{"compound": "CoHg5O6", "space_group": "P3m1", "method": "CHGNet 0.3.0 (machine-learned potential)", "remark": "doubtful: it relaxed to a cell whose proportions differ from the given one's by over 8%", "B0 [GPa]": 98}
{"compound": "Sb2Se2Te", "system": "sheet", "method": "DFT-PBE", "theoretical energy gap [eV]": 0.75}
{"compound": "SrHfO3", "space_group": "Cmcm", "method": "HSE06@PBE", "theoretical energy gap [eV]": 5.71, "measured": "SrHfO3 (cubic perovskite, Pm-3m): band gap = 6.1 eV"}
{"compound": "spinel Ni2GeO4", "system": "+1.5% biaxial strain in the (001) plane, other dimensions held", "method": "CHGNet 0.3.0 (machine-learned potential)", "elastic strain energy [meV per atom]": 4.016, "avg. in-plane stress (+ = tension) [GPa]": 3.971}
{"compound": "HgBr2", "system": "two-dimensional (2D) nanosheet", "method": "DFT-PBEsol", "average distance from each atom to its closest neighbor [angstrom]": 2.643, "height difference Δz between the highest and lowest atoms [angstrom]": 3.313, "lattice parameter a [angstrom]": 4.120, "average distance from the Br site to its 2 nearest neighbors [angstrom]": 2.643}
{"compound": "Ir2Ni2GeSi3", "space_group": "Pm", "method": "PW91", "electronic density of states near the Fermi level (within about 0.2 eV) [states/eV per atom]": 0.322}
{"compound": "Ge2PBr", "system": "two-dimensional (2D) nanosheet, -2% biaxial strain in its plane", "method": "DFT-r2SCAN", "valence band maximum below the vacuum level [eV]": 5.29}
{"compound": "ZrPbS", "space_group": "P4/nmm", "system": "at 1.5 GPa", "method": "DFT (LDA)", "remark": "doubtful", "D(EF) [states/eV per atom]": 0.378}
{"compound": "TaTe2", "space_group": "R3m", "method": "DFT (LDA)", "atomic volume [Å³/atom]": 24.9, "measured": "TaTe2 (C2/m): volume = 26.32 Å³/atom (diffraction)"}
{"compound": "MoIr", "space_group": "P-3m1", "method": "PET-OMAD-S (machine-learned potential)", "enthalpy of formation [eV atom⁻¹]": 0.10}
{"compound": "CdMg3Sn2O8", "space_group": "Imm2", "method": "DFT-PBE", "remark": "doubtful", "hole effective mass (harmonic mean over directions) [m₀]": 2.274}
{"compound": "Mg2Cd4S3Se3", "space_group": "P3m1", "system": "on the lattice of Mg2Zn4S3Se3", "method": "DFT-r2SCAN", "theoretical energy gap [eV]": 1.82}